formula, symmetry, system, theory, remark, result, lab value
BiNa3O4, "I-42m, No. 121", -, RPBE+U, doubtful, hole mass (harmonic mean over directions) 5.959 m_e, -
rock-salt YAs, Fm-3m, -, AM05, -, Poisson's ratio (Hill average) 0.227; longitudinal speed of sound in a polycrystal 5.272 km/s; transverse speed of sound in a polycrystal 3.133 km/s; elastic Debye temperature 358.6 K, -
In2GeSiO7, C2/m, C2/m order with 0% unlike pairs, MS2, doubtful: it includes the strain energy of another functional's geometry, energy relative to the Cm order 2.613 meV/atom, -
perovskite MnRbF3, "Pm-3m, No. 221", -, PBE+U, -, largest spin moment on one atom 4.689 μB, -
Y2GeSnO7, "Cm, No. 8", -2.25% biaxial strain in the (010) plane, GGA-PBE, -, calculated band gap 3.38 eV, -
Ag3Cu3Sn2, P-6m2, -2.4% uniaxial strain along [1-100], MACE-MPA-0 (machine-learned potential), -, volume 17.0 Å³ per atom, -
VWS4, -, "2D sheet, -1.5% biaxial strain in its plane", r2SCAN meta-GGA, -, work function 5.95 eV, -
AlB2-type HfB2, P6/mmm, at 8 GPa, MS2, -, density of states within about 0.2 eV of the Fermi level 0.095 states/eV per atom, -
ZrMoO6, Pmm2, -, GGA-PBEsol, -, density of states within about 0.2 eV of the Fermi level 0.961 states/eV per atom, -
rock-salt NaI, -, +0.8% biaxial strain in the (110) plane, GGA-PBEsol, -, "energy relative to the unstrained cell 0.145 meV/atom; mean in-plane stress, positive in tension 0.245 GPa", -
Sn2LaKO6, "P4/mmm, No. 123", +0.8% biaxial strain in the (001) plane, r2SCAN meta-GGA, -, strain normal to the (001) plane -0.480 %, -
β-Ga2O3, "C2/m, No. 12", -, GGA-PBEsol, -, shortest distance from Ga to its first shell of neighbours 1.840 Å; longest distance from Ga to its first shell of neighbours 2.077 Å, -
ordered Sc0.5Al0.5N, "P3m1, No. 156", -3.6% uniaxial strain along [11-20], PET-OMAD-S (machine-learned potential), -, "energy relative to the unstrained cell 9.446 meV/atom; uniaxial stress, positive in tension -6.908 GPa", -
dhcp Al, -, -, GGA-PBEsol, -, elastic constant C13 56.74 GPa; elastic constant C33 113.7 GPa; elastic constant C44 23.83 GPa; Poisson's ratio (Hill average) 0.339; longitudinal speed of sound in a polycrystal 6.590 km/s; transverse speed of sound in a polycrystal 3.249 km/s, "Al (Fm-3m): Poisson's ratio = 0.34 (pure, soft), transverse speed of sound = 3.04 km/s (approximate); Al (phase not stated): longitudinal speed of sound = 6.42 km/s (bulk (plate) velocity)"
Au5In3S4, "C2/m, No. 12", -, GGA-PBE, -, mean distance from the S site to its first shell of neighbours 2.340 Å, -
8H-SiC, -, -3% uniaxial strain along [0001], EDIP (force field), -, volume 10.2 Å³ per atom, "unstrained SiC (8-layer polytype, P63mc): volume = 10.34 Å³/atom (diffraction)"